Al4NAs3 [Cmmm] by GGA-PBE => D(E) averaged from about 0.2 eV below to about 0.2 eV above E_F 0.347 states/eV per atom
marcasite FeS2 [Pnnm] by PET-MAD-S 1.6+D3(BJ) (machine-learned potential) => volume 13.3 Å³/atom [experiment: volume = 13.61 Å³/atom (diffraction)]
MgSn5O6 [P4mm], biaxially strained by +1.6% in the (001) plane by r2SCAN+D3(BJ) => strain perpendicular to the (001) plane -1.496 %
VMo2NbO8 [Pmmm] by LDA (remark: doubtful) => D(E) averaged from about 0.4 eV below to about 0.4 eV above E_F 0.598 states/eV per atom
hafnium(IV) silicate [P2] by r²SCAN => electron effective mass 0.58 m_0
NbPtS2Se2 [P-6m2] by rev-vdW-DF2 => volume 19.9 Å³/atom
ordered Ga0.5Al0.5As [P3m1] by GFN1-xTB (tight binding) => VRH shear modulus G 29.42 GPa, polycrystalline Young's modulus (Hill) 76.10 GPa, single-crystal elastic constant C11 104.6 GPa, single-crystal elastic constant C12 46.40 GPa, single-crystal elastic constant C13 31.64 GPa, single-crystal elastic constant C33 124.2 GPa
Hf2ZrGeO8 [P2/m] by SevenNet-0 (machine-learned potential) => formation enthalpy -3.00 eV/atom